Calculated properties

## Cs$_{2}$Na(BF$_{4}$)F$_{2}$ (space group Amm2)
DFT-r2SCAN results
formation energy from the elements: -3.10 eV per atom

## potassium thallium chloride KTlCl$_{4}$ (space group I4$_{1}$/a)
r2SCAN+rVV10 results
density: 3.62 g/cm³
signed distance to the hull of all other phases (positive above): -5 meV/atom
cohesive energy (E$_{coh}$): 2.82 eV per atom

## MnSbF$_{8}$ (space group C2/c)
r2SCAN+U+rVV10 results
remark: the magnetic order is undecided
net spin moment: 0.00 μB/atom

## neptunium telluride Np$_{3}$Te$_{4}$ (space group I$\bar{4}$3d)
r2SCAN+rVV10 results
density: 9.63 g/cm³
signed distance to the hull of all other phases (positive above): -28 meV/atom
cohesive energy (E$_{coh}$): 4.89 eV per atom
density of states at the Fermi energy: 0.56 per eV per atom

## Ba$_{3}$Bi$_{2}$Si$_{3}$O$_{12}$ (space group P2$_{1}$/m)
HSEsol results
computed direct band gap: 4.37 eV
computed E$_{g}$^SOC: 4.12 eV
density: 5.95 g/cm³
signed distance to the hull of all other phases (positive above): 34 meV/atom

## mercury cadmium sulfide HgCdS$_{2}$ (space group I$\bar{4}$2d)
DD-RSH-CAM with spin-orbit coupling results
computed excess of the smallest direct bandgap over the fundamental bandgap at the DD-RSH-CAM level: 0.00 eV

## tantalum pentafluoride (TaF$_{5}$) (space group I4/mmm)
r2SCAN+rVV10 results
mean atomic volume: 14.8 Å³ per atom
observed: TaF5 (C2/m): volume 14.23 Å³/atom (diffraction)

## WMoO4 (space group P-1)
DFT-r2SCAN results
density: 8.59 g/cm³
signed distance to the hull of all other phases (positive above): -12 meV/atom
cohesive energy (E$_{coh}$): 6.28 eV per atom
density of states at the Fermi energy: 0.18 per eV per atom